{"formula": "HfTiGa2", "sg": "P4/mmm", "case": "Mo substituting for Hf, 1 in 8", "xc": "PET-OMAD-S (machine-learned potential)", "energy of substitution [eV]": 0.75}
{"formula": "CoAlCl6", "sg": "C2, No. 5", "case": "sheet, 2-layer stack", "xc": "LDA", "calculated direct band gap [eV]": 1.164}
{"formula": "Pt5Al", "sg": "C2/m, No. 12", "xc": "BEEF-vdW", "D(E) averaged from about 0.2 eV below to about 0.2 eV above E_F [states/eV per atom]": 0.817}
{"formula": "Cs2Ga2AsPO", "sg": "Cm, No. 8", "xc": "SevenNet-l3i5 (machine-learned potential)", "heat of formation [eV per atom]": -0.79}
{"formula": "SrLaAgSe3", "sg": "P2_1/m, No. 11", "xc": "r2SCAN", "average volume per atom [Å^3/atom]": 28.3}
{"formula": "MgPbSe2", "sg": "C2/m", "case": "(100) surface, 16.2 Å film", "xc": "HSE12", "conduction band minimum below the vacuum level [eV]": 3.14}
{"formula": "Cu2SnTe3", "sg": "Cm, No. 8", "case": "silver-on-copper substitution, 1 of 10 replaced", "xc": "LDA", "D(E) averaged from about 0.4 eV below to about 0.4 eV above E_F [states/eV per atom]": 0.239}
{"formula": "Mg5CrSi6O18", "sg": "Ima2, No. 46", "case": "well-separated dopants", "xc": "SevenNet-0 (machine-learned potential)", "pair association energy (negative favors association) [eV]": 0.334}
{"formula": "Ti2V10CrMo3", "sg": "Pmmm, No. 47", "xc": "PET-OMat-S (machine-learned potential)", "Hill-averaged shear modulus G_H [GPa]": 18.87, "polycrystalline Young's modulus (Hill) [GPa]": 54.64, "highest zone-center phonon frequency of the computed cell [1/cm]": 276.3, "ΔH_mix relative to TiV5Mo2 (I4/mmm) and TiV5Cr2 (I4/mmm) [meV per atom]": 3.840, "Poisson's ratio from the Hill-averaged bulk and shear moduli": 0.448, "isotropic aggregate V_P [km/s]": 5.343}
{"formula": "In5NP4", "sg": "Cm, No. 8", "xc": "HSE06", "calculated HOMO-LUMO gap [eV]": 0.080}
{"formula": "YCr6Ge6(10-11) surface", "sg": "P6/mmm, No. 191", "case": "7.7 Å slab", "xc": "MACE-MPA-0 (machine-learned potential)", "surface formation energy [J/m^2]": 1.46}
{"formula": "Fr2PdH6", "sg": "Fm-3m", "xc": "PBEsol", "bulk modulus [GPa]": 13}
{"formula": "Si5C7", "sg": "Pm, No. 6", "case": "arsenic-on-silicon substitution (site 5 of 5), 1 of 20 replaced", "xc": "PET-OMat-S (machine-learned potential)", "energy of substitution [eV]": 1.84}
{"formula": "Pb2As3O6Br", "sg": "P2_1/m, No. 11", "case": "sulfur-on-bromine substitution, 1 of 4 replaced", "xc": "r2SCAN", "net magnetic moment of the simulation cell (spin only) [μ_B]": 1, "largest local magnetic moment (spin contribution) [μ_B]": 0.599}
{"formula": "kononovite (NaMgSO4F)", "case": "neutral sulfur vacancy, supercell of 32 atoms", "xc": "LDA", "net magnetic moment of the simulation cell (spin only) [μ_B]": 6, "largest local magnetic moment (spin contribution) [μ_B]": 1.480}
{"formula": "ScZrRuGa(110) surface", "sg": "P4mm, No. 99", "case": "9.2 Å slab", "xc": "HSE06", "D(E) averaged from about 0.2 eV below to about 0.2 eV above E_F [states/eV per atom]": 0.548}
{"formula": "CaCu3Ir4O12", "sg": "Im-3, No. 204", "xc": "SG4", "D(E) averaged from about 0.4 eV below to about 0.4 eV above E_F [states/eV per atom]": 0.701}
{"formula": "Cu4Hg2Si2S4TeSe3", "sg": "P1, No. 1", "xc": "PET-OMat-S (machine-learned potential)", "Hill-averaged shear modulus G_H [GPa]": 24.60, "polycrystalline Young's modulus (Hill) [GPa]": 65.11, "highest zone-center phonon frequency of the computed cell [1/cm]": 475.1, "ΔH_mix relative to Cu2HgSiS2Se2 (C2) and Cu2HgSiS2Te2 (C2) [meV per atom]": 4.979, "Poisson's ratio from the Hill-averaged bulk and shear moduli": 0.324, "isotropic aggregate V_P [km/s]": 4.071}
{"formula": "IrGaGe2", "sg": "Cmcm, No. 63", "xc": "PBEsol", "wavenumber of the lowest-lying optical phonon at the Brillouin zone centre (negative if imaginary) [1/cm]": 60.04}
{"formula": "Cu2AlTeSe2(110) surface", "sg": "Cmc2_1, No. 36", "case": "11.9 Å slab", "xc": "HSE06", "work function [eV]": 5.64}
{"formula": "LaAsS", "sg": "Pnma, No. 62", "xc": "r2SCAN", "unit-cell parameter a [Å]": 17.78, "unit-cell edge length b [Å]": 3.973, "c lattice constant [Å]": 4.086, "ρ [g cm⁻³]": 5.657, "average nearest-neighbor distance [Å]": 2.801, "minimum interatomic distance [Å]": 2.553}
{"formula": "Ag3PS4", "sg": "Pmn21", "case": "Bi substituting for Ag (site 1 of 2), 1 in 12", "xc": "TPSSh", "calculated largest energy gap near the Fermi level [eV]": 1.932, "calculated HOMO-LUMO gap [eV]": 1.932, "measured": "undoped Ag3PS4 (Pmn21): band gap = 2.43 eV (powder, diffuse reflectance)"}
{"formula": "Ga2PSb(11-20) surface", "sg": "P3m1, No. 156", "case": "6.1 Å slab", "xc": "r2SCAN+rVV10", "calculated VBM–CBM gap [eV]": 0.76}
{"formula": "LaYSbTe", "sg": "R3m, No. 160", "xc": "LDA", "D(E) averaged from about 0.4 eV below to about 0.4 eV above E_F [states/eV per atom]": 0.421}